{"compound": "N2TaV", "space_group": "P3, no. 143", "system": "neutral vacant vanadium site (site 3 of 3), 36-atom supercell, elemental reference states", "method": "TPSS", "remark": "doubtful: it includes the strain energy of another functional's geometry", "formation energy E_f [eV]": 4.15}
{"compound": "HfNbO8Ti2", "space_group": "P1, no. 1", "system": "neutral vacant Ti site (site 2 of 2), cell size N_atoms = 36", "method": "PBEsol", "average displacement of first-nearest-neighbor atoms away from the defect site [Å]": 0.183, "maximum atomic displacement in the host lattice [Å]": 0.298}
{"compound": "beta-thorium chloride", "system": "(1 1 0) facet, 9.0 Å thick film", "method": "r²SCAN", "CBM depth below vacuum [eV]": 4.43}
{"compound": "Ag2Cu2Al", "space_group": "I4mm", "system": "neutral Ag vacancy (next to 8 Ag and 5 Cu), 25-atom cell, from the pure elements", "method": "LDA", "remark": "doubtful: it includes the strain energy of another functional's geometry", "formation energy E_f [eV]": 1.33}
{"compound": "β-trigermanium tetranitride", "space_group": "P6_3/m, no. 176", "system": "(0001) facet, 7.8 Å thick film", "method": "PBE+D3", "ionization potential [eV]": 5.90}
{"compound": "CuCrS2 (copper chromium disulfide)", "space_group": "R3m, no. 160", "system": "Br-for-S substitution (6-fold site), sublattice concentration 1/14", "method": "LDA", "remark": "doubtful: the moment doesn't fit the electron count, so bands are partly filled on this k-mesh", "total spin moment per cell [μB]": 21.74, "highest spin moment of any atom [μB]": 3.305}
{"compound": "Fe2O3", "space_group": "R-3c", "system": "(0001) surface, 8.9 Å film", "method": "PBE+U", "remark": "doubtful", "ionization potential [eV]": 2.57, "experiment": "Fe2O3 (hematite (alpha, corundum type), R-3c): ionisation energy = 6.6 eV (film, photoelectron spectroscopy)"}
{"compound": "BiSb3Te6", "space_group": "Cm, no. 8", "system": "neutral vacant Te site (site 6 of 6), 30-atom supercell, elemental reference states", "method": "revPBE+D3", "remark": "doubtful: it includes the strain energy of another functional's geometry", "formation energy E_f [eV]": 1.87}
{"compound": "P (elemental phosphorus)", "system": "Sb at a substitutional site in a sheet, sublattice concentration 1/32", "method": "WC", "calculated maximum gap around the Fermi energy [eV]": 1.724, "calculated electronic gap between occupied and empty levels [eV]": 1.724}
{"compound": "CoMnNiPd", "space_group": "Pmm2, no. 25", "system": "(1 1 0) facet, 4.2 Å thick film", "method": "PBEsol", "average nearest-neighbor distance [Å]": 2.409, "film thickness t from the outermost nuclear positions [Å]": 2.229, "minimum interatomic distance [Å]": 2.323}
{"compound": "I8MgZn3", "space_group": "P-3m1, no. 164", "method": "LDA", "electron effective mass [m0]": 0.50}
{"compound": "chalcopyrite cadmium silicon diarsenide", "space_group": "I-42d, no. 122", "system": "(1 1 0) facet, 4.2 Å thick film", "method": "PBE", "calculated direct band gap [eV]": 1.036, "experiment": "bulk CdSiAs2 (chalcopyrite, I-42d): band gap = 1.55 eV"}
{"compound": "GaP (gallium monophosphide)", "space_group": "R-3m, no. 166", "system": "(11-20) facet, 7.8 Å thick film", "method": "GLLB-SC", "calculated direct band gap [eV]": 1.930, "experiment": "bulk GaP (F-43m): smallest direct gap = 2.9 eV (0 K)"}
{"compound": "InGaNAs", "space_group": "P3m1", "method": "PBE", "electronic DOS in a window of about ±0.4 eV centered on the Fermi energy [states/eV per atom]": 0.289}
{"compound": "Ti3Mo3Al2C4", "space_group": "P3m1", "method": "MACE-MPA-0 (machine-learned potential)", "Voigt–Reuss–Hill shear modulus [GPa]": 103.0, "Hill-averaged Young's modulus [GPa]": 257.3, "single-crystal elastic constant C11 [GPa]": 335.9, "single-crystal elastic constant C12 [GPa]": 133.9, "single-crystal elastic constant C13 [GPa]": 88.82, "single-crystal elastic constant C33 [GPa]": 262.9}
{"compound": "HfSi (hafnium monosilicide)", "system": "thin (001)-oriented layer, roughly 8 angstroms thick", "method": "PBE", "unit-cell edge length a [Å]": 3.792, "lattice parameter b [Å]": 6.897, "average nearest-neighbor distance [Å]": 2.556, "distance between the outermost atomic planes [Å]": 6.840}
{"compound": "Ge2NbSi2W", "space_group": "Cm, no. 8", "system": "(0 1 0) facet, 9.8 Å thick film", "method": "r2SCAN+rVV10", "electronic DOS in a window of about ±0.2 eV centered on the Fermi energy [states/eV per atom]": 0.469}
{"compound": "delta′-niobium(III) nitride", "space_group": "P6_3/mmc, no. 194", "system": "(11-20) facet, 7.4 Å thick film", "method": "PBEsol", "E_surf [J/m²]": 2.94}
{"compound": "ZrReSi", "space_group": "P31m", "system": "Ti substituting for Zr, 1 in 9", "method": "r²SCAN", "unit-cell edge length a [Å]": 6.955, "c-axis lattice parameter [Å]": 3.399, "average nearest-neighbor distance at the 11-coordinate dopant site [Å]": 2.822, "relative change in mean atomic volume [%]": -1.161}
{"compound": "MoN (molybdenum mononitride)", "space_group": "P6_3/mmc, no. 194", "system": "(11-20) facet, 4.2 Å thick film", "method": "LDA", "remark": "doubtful", "electronic DOS in a window of about ±0.2 eV centered on the Fermi energy [states/eV per atom]": 0.471}
{"compound": "AlAsIn3P2Sb", "space_group": "Cm, no. 8", "method": "r²SCAN", "remark": "doubtful: it includes the strain energy of another functional's geometry", "enthalpy of mixing ΔH_mix from the Pm end members In4P2AsSb and Al4P2AsSb [meV atom⁻¹]": 9.679}
{"compound": "O4Pb3Sn", "space_group": "I4mm, no. 107", "system": "freestanding sheet, 2-layer stack", "method": "r2SCAN+rVV10", "cleavage energy [J/m²]": 0.49}
{"compound": "Hf3ZrO8", "space_group": "I-42m", "system": "neutral Zr-on-Hf antisite (site 2 of 2), 24-atom cell, from the pure elements", "method": "MACE-MPA-0+D3(BJ) (machine-learned potential)", "formation energy E_f [eV]": 0.63}
{"compound": "C3MoSi2", "space_group": "P3m1, no. 156", "system": "neutral vacant Si site (site 2 of 2), 24-atom supercell, elemental reference states", "method": "PBE", "formation energy E_f [eV]": 4.74}